Ti3Nb2Pd in P4/mmm; PBEsol+SOC; calculated E<sub>gap</sub>: 0.00 eV
Pb<sub>4</sub>HgS<sub>3</sub>Se<sub>2</sub> in R3m; HSE06 (remark: without LO-TO splitting); ω<sub>max</sub>(Γ): 234 1/cm
BaRuP in P4/nmm; PBEsol; atomic volume: 26.2 A^3/atom
AgScI4 in I-4, at 3 GPa; r²SCAN; softest optical mode frequency at q = 0 (negative if unstable): 35.13 1/cm; mean high-frequency relative permittivity: 4.862; mean long-wavelength refractive index: 2.205; signed birefringence (n<sub>ε</sub> − n<sub>ω</sub>): -0.012
LaCoAl in C2/m; MS-PBEl; density of electronic states g(E) within roughly 0.2 eV on either side of the Fermi level: 0.623 states/eV per atom
SrAl<sub>2</sub>Si<sub>2</sub>O<sub>8</sub> in P-3; HSE06; theoretical density: 3.028 g/cm³; mean NN distance: 1.705 Å; cell parameter a: 5.195 Å; unit-cell edge length c: 7.642 Å; mean distance d<sub>avg</sub> of the 6 nearest atoms from the Sr site: 2.609 Å; vs lab value: c = 7.56 Å (powder XRD); SrAl2Si2O8 (triclinic, P-1): density = 3.12 g/cm³
SnZrCl<sub>6</sub> in R-3; GLLB-SC; hole eff. mass (directional harmonic avg.): 1.184 m0
ordered PtI<sub>0.5</sub>Br<sub>1.5</sub> in P1, (001) in-plane biaxial strain of -3%; PBEsol (remark: doubtful); mean high-frequency relative permittivity: 8.821; mean long-wavelength refractive index: 2.970
HfSe in I4<sub>1</sub>md; optB86b-vdW (remark: without LO-TO splitting); ω<sub>max</sub>(Γ): 223 1/cm
CaCu2Zn2 in I4/mmm; PBEsol; compression modulus: 75 GPa
LaRuGeN in P4/nmm; PET-OMat-S (machine-learned potential) (remark: without LO-TO splitting); ω<sub>max</sub>(Γ): 614 1/cm
Ca<sub>3</sub>Pb<sub>6</sub>BiSb<sub>2</sub> in C2/m, constrained to the Ca<sub>3</sub>In<sub>6</sub>BiSb<sub>2</sub> lattice; TM; density of electronic states g(E) within roughly 0.4 eV on either side of the Fermi level: 0.469 states/eV per atom
RbNa<sub>4</sub>CuO<sub>2</sub>Se in P4/mmm; HSE06; ΔH<sub>f</sub>: -1.12 eV atom⁻¹
InAl<sub>5</sub>P<sub>6</sub> in R3; r²SCAN; softest optical mode frequency at q = 0 (negative if unstable): 89.50 1/cm
MnNb<sub>2</sub>Rh<sub>3</sub> in P4/mmm; SevenNet-l3i5 (machine-learned potential) (remark: not the ground state; doubtful: it relaxed to a cell whose proportions differ from the given one's by over 8%); modulus of rigidity (Hill average): 35.19 GPa; aggregate Young's modulus Y (VRH): 98.42 GPa; C11: 244.8 GPa; C12: 72.18 GPa; C13: 153.1 GPa; C33: 242.9 GPa
ZrNi<sub>2</sub>Cu in I4/mmm; r²SCAN; ab-plane electron-phonon resistivity at 300 K: 14.12 μΩ·cm; phonon-limited resistivity along the c axis at 300 K: 13.41 μΩ·cm; electron-phonon coupling constant λ: 0.222; electron MFP at 300 K: 10.07 nm
InGaZnO<sub>4</sub> in R3m, uniaxially strained by +2% along [0001]; r²SCAN; cell parameter a: 3.291 Å; unit-cell edge length c: 26.28 Å; theoretical density: 6.345 g/cm³; mean NN distance: 1.991 Å; minimum first-shell coordination distance d<sub>min</sub> of Ga: 1.900 Å; longest Ga–neighbour distance in the first coordination sphere: 1.992 Å; vs lab value: InGaZnO4 (R-3m): density = 6.1 g/cm³ (single crystal, epitaxial film, X-ray reflectivity)
SrPt3Zn2 in P6/mmm; r²SCAN; room-temperature resistivity: 10.0 μΩ·cm
zinc-blende Si<sub>0.5</sub>Ge<sub>0.5</sub> in F-43m, +2% biaxial strain in (110), no Poisson relaxation; SOGGA11-X; calculated E<sub>gap</sub>: 2.68 eV; vs lab value: Si0.5Ge0.5 (alloy, amorphous): optical gap = 1.45 eV (film, hydrogenated a-Si,Ge:H, about 50 at.% Ge, glow discharge, Tauc plot)
Zr3S5Te in P31m; r²SCAN+SOC; calculated E<sub>gap</sub>: 0.82 eV
TaNbSi in Fmmm; WC; density of electronic states g(E) within roughly 0.2 eV on either side of the Fermi level: 0.638 states/eV per atom
ordered TaGe<sub>0.25</sub>Si<sub>1.75</sub> in P4mm; PBEsol; atomic volume: 14.6 A^3/atom
spinel ZnGa<sub>2</sub>O<sub>4</sub> in Fd-3m, -1.5% axial strain along [111] at fixed cross-section; LDA; calculated lowest direct bandgap: 2.728 eV
H<sub>4</sub>GeNCl<sub>3</sub> in R3, at 1 GPa; GW (G0W0@HSE06); calculated E<sub>gap</sub>: 4.00 eV
Ca<sub>3</sub>BBiO<sub>3</sub> in P6<sub>3</sub>/mmc; r²SCAN+D4; total (electronic + ionic) dielectric constant: 12.7
Ge3C in P3m1, -1.6% biaxial strain in the (10-10) plane; r²SCAN; density of electronic states g(E) within roughly 0.2 eV on either side of the Fermi level: 0.137 states/eV per atom; free-carrier plasma energy averaged over all directions: 2.414 eV; (ρλ)_avg over directions: 47.09 10⁻¹⁶ Ω m²; E<sub>strain</sub>: 6.499 meV atom⁻¹; average in-plane stress (tensile positive): -3.860 GPa; mean carrier speed at the Fermi energy: 4.085 10⁵ m/s
InSnSb<sub>2</sub> in Cmmm; PBEsol (remark: without LO-TO splitting); ω<sub>max</sub>(Γ): 136 1/cm
RbInTe2 in I4/mcm; r²SCAN; atomic volume: 37.4 A^3/atom
Li<sub>2</sub>TiO<sub>3</sub> in Imm2; PET-MAD-S 1.6 (machine-learned potential); compression modulus: 114 GPa
Zr<sub>4</sub>Si<sub>3</sub>GeTe<sub>2</sub>Se<sub>2</sub> in Fmm2; HSE06; ΔH<sub>f</sub>: -1.05 eV atom⁻¹
NaAgZnSiTe<sub>4</sub> in I-4; PET-OMat-S (machine-learned potential); softest optical mode frequency at q = 0 (negative if unstable): 19.80 1/cm
CsAg2RhCl6 in R-3; vdW-DF3-opt2; atomic volume: 29.4 A^3/atom